Calculated properties

* IrGe in Pnma: r²SCAN (remark: without LO-TO splitting) maximum zone-center phonon frequency (no LO-TO splitting) 263 cm⁻¹
* tetragonal TmAgTe2: r2SCAN+rVV10 (remark: without LO-TO splitting) maximum zone-center phonon frequency (no LO-TO splitting) 154 cm⁻¹
* CsUO2(NO3)3 in R-3c: r²SCAN (remark: without LO-TO splitting) maximum zone-center phonon frequency (no LO-TO splitting) 1572 cm⁻¹
* LiDyO2 in P2_1/c: r²SCAN (remark: without LO-TO splitting) maximum zone-center phonon frequency (no LO-TO splitting) 640 cm⁻¹
* MnPS3 in R-3: r2SCAN+rVV10 (remark: without LO-TO splitting) maximum zone-center phonon frequency (no LO-TO splitting) 566 cm⁻¹; vs observed: MnPS3 (monoclinic layered, C2/m): highest zone-centre phonon 581 cm⁻¹ (single crystal, 300 K, Raman scattering)
* MgF2 in Pa-3: r²SCAN (remark: without LO-TO splitting) maximum zone-center phonon frequency (no LO-TO splitting) 466 cm⁻¹; vs observed: MgF2 (rutile, P42/mnm): highest zone-centre phonon 511.2 cm⁻¹ (single crystal, 300 K, Raman spectroscopy)
* CaZn2N2 in P-3m1: r²SCAN (remark: without LO-TO splitting) maximum zone-center phonon frequency (no LO-TO splitting) 463 cm⁻¹
* Na2Ti6O13 in C2/m: r²SCAN (remark: without LO-TO splitting) maximum zone-center phonon frequency (no LO-TO splitting) 957 cm⁻¹
* CaHI in P4/nmm: r2SCAN+rVV10 (remark: without LO-TO splitting) maximum zone-center phonon frequency (no LO-TO splitting) 981 cm⁻¹
* Co4B6O13 in I-43m: r2SCAN+U (remark: without LO-TO splitting) maximum zone-center phonon frequency (no LO-TO splitting) 1081 cm⁻¹
* ordered Sr0.5Ca0.5P in P-62m: r2SCAN+rVV10 (remark: without LO-TO splitting) maximum zone-center phonon frequency (no LO-TO splitting) 424 cm⁻¹
* Ba3Ca2(PO4)3F in P6_3/m: r²SCAN (remark: has imaginary modes; without LO-TO splitting) maximum zone-center phonon frequency (no LO-TO splitting) 1077 cm⁻¹
* Ga2SnSe4 in Cccm: r2SCAN+rVV10 (remark: has imaginary modes; without LO-TO splitting) maximum zone-center phonon frequency (no LO-TO splitting) 290 cm⁻¹
* La2Fe2S5 in Cmc2_1: r²SCAN (remark: without LO-TO splitting) maximum zone-center phonon frequency (no LO-TO splitting) 340 cm⁻¹
* SnTeSe4 in C2/m: r2SCAN+rVV10 (remark: without LO-TO splitting) maximum zone-center phonon frequency (no LO-TO splitting) 243 cm⁻¹
* Sr2Cu3O5 in Immm: r²SCAN (remark: has imaginary modes; without LO-TO splitting) maximum zone-center phonon frequency (no LO-TO splitting) 572 cm⁻¹